At the HSE06 hybrid DFT level, tetragonal CoKO2 in P4/nmm, no. 129 (+2% (001) biaxial strain) (remark: not the ground state) shows a magnetic moment of 1.00 μB/atom.
According to DFT (PBEsol), rhombohedral PtRh in R-3m, no. 166 has a lowest zone-center optical phonon frequency (negative if imaginary) of 62.81 cm-1.
At the r2SCAN meta-GGA level, hexagonal W2GeC in P63/mmc, no. 194 (keeping the Nb2GeC lattice) shows an electronic DOS in a window of about ±0.2 eV centered on the Fermi energy of 0.521 states/eV per atom.
At the HSE06 hybrid DFT level, tetragonal ZnAg2SiSe4 in I-4, no. 82 shows a calculated smallest direct gap of 1.974 eV.
At the HSE06 hybrid DFT level, tetragonal germanium phosphide (GeP) in I4mm, no. 107 (keeping the SnP lattice) shows a calculated energy gap of 0.00 eV. When unstrained GeP (C2/m) is measured, the band gap is 0.9 eV.
At the r2SCAN meta-GGA level, GeSn6C in P3m1 (remark: without LO-TO splitting) shows a highest-frequency Γ mode without LO–TO splitting of 517 cm-1.
According to r2SCAN meta-GGA, orthorhombic Ni2CuTa4 in Cmmm, no. 65 has a lowest zone-center optical phonon frequency (negative if imaginary) of 92.71 cm-1.
At the optB86b-vdW level, trigonal SnHf2S2Se4 in P3m1, no. 156 (+3% biaxial strain in (0001), no Poisson relaxation) shows a calculated smallest direct gap of 1.262 eV.
According to DFT (PBEsol), Rb2MgGeTe4 in I-42m (+1.6% biaxial strain in the (100) plane) has a strain energy Es of 2.196 meV/atom and an average of the two in-plane principal stresses (tension taken as positive) of 0.632 GPa.
According to LDA+U, rhombohedral MnCaF6 in R-3m, no. 166 (keeping the SrMnF6 lattice) has a largest atomic spin magnetic moment of 2.885 Bohr magnetons.
At the DFT (PBEsol) level, cubic MnCrNb2 in Fm-3m, no. 225 shows a heat of formation of -0.06 eV/atom.
According to DFT (PBEsol), rhombohedral ZnNaTeH in R-3m, no. 166 has a heat of formation of -0.42 eV/atom.